compound  symmetry  method  remark  result  lab value
Ba2GaSe4 (barium gallium selenide)  P21/c  LAK  -  formation energy per atom -1.65 eV atom⁻¹  -
VCl3 (vanadium chloride)  R-3  DFT (PBEsol)  -  volume per atom 23.1 Å³/atom  volume = 22.62 Å³/atom (diffraction)
bismuthinite (Bi2S3)  Pnma  DFT (PBEsol)  -  formation energy per atom -0.39 eV atom⁻¹  formation enthalpy = -143.1 kJ/mol (bismuthinite)
B2 YIr  Pm-3m  optB86b-vdW  -  magnetic moment 0.00 μB/atom  -
Mo2C  Pbcn  LAK  -  formation energy per atom -0.07 eV atom⁻¹  formation enthalpy = -52.3 kJ/mol (orthorhombic, 298 K)
Ta  Im-3m  vdW-DF3-opt2  -  a-axis length 3.294 Å  a = 3.304 Å
CsYCdSe3  Cmcm  r2SCAN meta-GGA  -  b-axis lattice constant 16.117 Å; c 11.168 Å  a = 4.239, b = 15.819, c = 11.064 Å (153 K, diffraction, on the paper's own axes)
Cd4As2I3  Pa-3  HSE06+D3  -  a-axis length 12.881 Å  a = 12.993 Å (diffraction)
GdRh2Si2 (gadolinium rhodium silicide)  I4/mmm  revPBE  -  longitudinal velocity of sound 5.60 km/s; transverse sound velocity 3.24 km/s; Θ_D 416 K  -
Er  P63/mmc  r2SCANh  4f moments left out  magnetic moment 0.70 μB/atom  saturation moment per atom = 9.1 μB (low-temperature saturation magnetization)
BiTeI  P3m1  RPBE  it relaxed far from the starting structure  volume per atom 52.5 Å³/atom  -
EuF2 (europium fluoride)  Fm-3m  DFT-LDA  -  elastic stiffness constant C33 136 GPa; elastic stiffness constant C44 33.8 GPa; elastic stiffness constant C66 33.8 GPa  C44 = 29.91 GPa (single crystal)